Benchmark for KAlF4 (Pnma)

Volume. Calculations give 14.82 Å³/atom with r²SCAN. Experiment gives 14.95 Å³/atom (293 K, diffraction).